Calculations on barium trisulfide (BaS<sub>3</sub>) in Aea2 with SOGGA yield an average volume per atom of 26.6 Å³/atom. Experimentally, BaS3 (P21212) has a volume of 24.16 Å³/atom (diffraction).
Calculations on CaCl<sub>6</sub>Cs<sub>2</sub>Ge in Fm-3m with WC yield an average volume per atom of 30.0 Å³/atom.
With r²SCAN+rVV10, we obtain for MoTe<sub>8</sub>TiW<sub>2</sub> in P-6m2 (+0.75% uniaxial deformation along [11-20]) an average volume per atom of 26.3 Å³/atom.
With r²SCAN, we obtain for ZrPtNiGa in P-6m2 an average volume per atom of 15.9 Å³/atom.
With GGA-PBEsol, we obtain for zircon-type calcium chromate (under 10 GPa) an average volume per atom of 12.3 Å³/atom. Measurements on CaCrO4 (I41/amd) at ambient pressure find a volume of 13.89 Å³/atom (diffraction).
With optB88-vdW, we obtain for GaLa<sub>2</sub>Te in R-3m an average volume per atom of 33.0 Å³/atom.
Calculations on Sr3Lu4O9 in R3 with r²SCAN+D3(BJ) yield an average volume per atom of 15.2 Å³/atom.
With MACE-MPA-0 (machine-learned potential), we obtain for AsPSiZn in I2<sub>1</sub>2<sub>1</sub>2<sub>1</sub> an average volume per atom of 20.9 Å³/atom.
Calculations on P<sub>4</sub>Sr<sub>3</sub>Zn<sub>2</sub> in C2/m with GGA-PBEsol yield an average volume per atom of 22.1 Å³/atom.
With r²SCAN, we obtain for Br<sub>2</sub>ClRb<sub>3</sub> in P-3m1 (under 0.5 GPa) an average volume per atom of 38.4 Å³/atom.
With SOGGA, we obtain for As<sub>4</sub>Ga<sub>3</sub>In<sub>2</sub>Sb in Cm an average volume per atom of 25.6 Å³/atom.
Calculations on GaI<sub>4</sub>Li<sub>2</sub>Na in I4/mmm with GGA-PBEsol yield an average volume per atom of 29.9 Å³/atom.
With rev-vdW-DF2, we obtain for aluminum thiophosphate (AlPS<sub>4</sub>) in I222 an average volume per atom of 24.3 Å³/atom. In experiments on AlPS4 (P222), the volume is 23.99 Å³/atom (diffraction).
Calculations on O<sub>4</sub>PbSr<sub>3</sub> in Amm2 (ε<sub>biax</sub> = +3% in the (100) plane) with GGA-PBEsol yield an average volume per atom of 17.8 Å³/atom.
With HISS, we obtain for K3Ta2BiO9 in P-3m1 (+0.75% biaxial strain in the (0001) plane) an average volume per atom of 13.0 Å³/atom.
Calculations on ScInAl2O6 in P-3m1 (at 12 GPa) with r²SCAN yield an average volume per atom of 10.1 Å³/atom.